Benchmark for Ta6Fe7 μ phase

Lattice constant c
- measured: 26.98 Å (Fe7W6 type, X-ray diffraction)
- calculated, PBEsol: 26.44 Å
- calculated, r2SCAN: 26.92 Å

Lattice constant a
- measured: 4.911 Å (Fe7W6 type, X-ray diffraction)
- calculated, PBEsol: 4.798 Å
- calculated, r2SCAN: 4.883 Å

Young's modulus
- measured: 269 GPa (nanoindentation)
- calculated, r2SCAN: 261 GPa